Crystal & Space group & System & Functional & Remark & Result & lab value \\
\hline
chalcopyrite CuGaS2 & I-42d & - & BLYP & - & electronic permittivity 9.73 & electronic permittivity 6.15 (chalcopyrite) \\
alpha-beryllium hydride & Ibam & - & revPBE+D3 & - & isotropic shear modulus 31.3 GPa; isotropic Young's modulus 70.3 GPa; isotropic Poisson's ratio 0.122; elastic constant C11 68.0 GPa; elastic constant C12 2.5 GPa; elastic constant C13 2.4 GPa & - \\
B19 TiPd & Pmma & - & BLYP & - & lattice constant a 4.662 Å; lattice constant b 2.834 Å; lattice constant c 4.972 Å & a = 4.56 Å (powder, X-ray diffraction, on the paper's own axes) \\
columbite-type nickel niobate & - & - & r2SCAN & - & net moment 0.22 μB/atom & - \\
gamma-silicon nitride & Fd-3m & - & BLYP & - & theoretical least direct gap 3.52 eV & band gap 4.8 eV (cubic spinel, powder, soft X-ray absorption and emission spectroscopy) \\
Ba8S15Sn4 & Pca21 & - & r2SCAN+rVV10 & - & lattice constant a 28.713 Å; lattice constant b 8.502 Å; lattice constant c 25.440 Å & - \\
KLuW2O8 & C2/c & - & vdW-DF3-opt2 & - & volume 12.9 Å³/atom & volume 12.78 Å³/atom (293 K, diffraction) \\
orthorhombic chrome carbide & - & - & LDA & - & spin moment of Cr 0.00 μB; spin moment of C 0.00 μB & - \\
perovskite potassium nickel trifluoride & Pm-3m & - & r2SCAN & - & spin moment of Ni 1.68 μB & ordered moment 2.2 μB (perovskite, for Ni) \\
BaV2O6·H2O & P212121 & - & BLYP & it relaxed far from the starting structure & elastic constant C33 18.5 GPa; elastic constant C44 8.4 GPa; elastic constant C66 19.6 GPa & - \\
anti-NiAs-type chromium monohydride & - & - & rVV10 & - & elastic constant C33 458 GPa; elastic constant C44 186 GPa; elastic constant C66 132 GPa & - \\
copper metaborate CuB2O4 & - & - & HSEsol & - & volume 8.6 Å³/atom & volume 8.90 Å³/atom (diffraction) \\
Heusler AlMn2V & Fm-3m & - & optB88-vdW & - & lattice constant a 5.794 Å & a = 5.897 Å (L2_1) \\
1T-hafnium ditelluride & - & - & PBE0 & - & volume 33.1 Å³/atom & - \\
zinc blende mercury telluride & - & - & optB86b-vdW & - & lattice constant a 6.579 Å & a = 6.46 Å \\
GeLi2Zn & F-43m & with r2SCAN cell and atomic positions & LC-ωPBE & - & theoretical least direct gap 5.25 eV & - \\
Ba2TbNbO6 & I4/m & - & r2SCANh & - & energy of formation -3.40 eV/atom & - \\
CrO6Sc3 & R-3 & - & BEEF-vdW & without LO-TO splitting & top optical phonon 655 cm-1 & - \\
rhenium(VII) oxide & P212121 & - & vdW-DF3-opt2 & - & volume 14.3 Å³/atom & volume 14.38 Å³/atom (diffraction) \\
Bi2Ca & Cmcm & - & r2SCAN+rVV10 & - & longitudinal speed of sound 2.88 km/s; transverse speed of sound 1.54 km/s; Debye temperature 162 K & Debye temperature 157 K (orthorhombic ZrSi2 type, single crystal, calorimetric, low-temperature specific heat in 500 Oe) \\
FeBr2 & P-3m1 & - & BEEF-vdW & - & energy of formation -0.48 eV/atom & formation enthalpy -251 kJ/mol (298 K) \\
BaCuHo2O5 & Pnma & - & RPBE & - & lattice constant a 12.306 Å; lattice constant b 5.731 Å; lattice constant c 7.313 Å & a = 12.182, b = 5.663, c = 7.134 Å (diffraction, on the paper's own axes) \\
corundum-type Mg4O9Ta2 & - & - & vdW-DF2 & - & lattice constant a 5.254 Å; lattice constant c 14.358 Å & a = 5.165, c = 14.046 Å (diffraction) \\
L21 Co2FeGe & - & - & vdW-DF2 & - & spin moment of Co 1.44 μB; spin moment of Fe 2.89 μB & ordered moment 2.56 μB (for Fe, 5 K, powder neutron diffraction) \\
B1 lead selenide & - & lattice parameters and atomic positions from r2SCAN+rVV10 & evGW0 & - & theoretical least direct gap 0.93 eV & smallest direct gap 0.29 eV (rocksalt, 300 K) \\
In3Ru & P42/mnm & - & optB86b-vdW & - & theoretical band gap 0.19 eV & - \\
orthorhombic LaGaO3 & Pnma & - & PBE+D3 & - & lattice constant a 5.536 Å; lattice constant b 7.820 Å; lattice constant c 5.531 Å & a = 3.89 Å (perovskite, on the paper's own axes) \\
titanium(III) oxychloride & Pmmn & - & HSEsol & - & elastic constant C33 4.1 GPa; elastic constant C44 1.8 GPa; elastic constant C66 51.4 GPa & - \\
post-perovskite CaO3Pt & - & - & r2SCAN+D4 & - & energy of formation -1.82 eV/atom & - \\
type-I clathrate Ba4Cu3Ge20 & - & - & BLYP & - & energy of formation -0.26 eV/atom & - \\
barium manganese arsenide & I4/mmm & - & rVV10 & - & energy of formation -0.61 eV/atom & - \\
filled skutterudite CeFe4P12 & Im-3 & - & LDA & - & elastic constant C33 402 GPa; elastic constant C44 140 GPa; elastic constant C66 140 GPa & - \\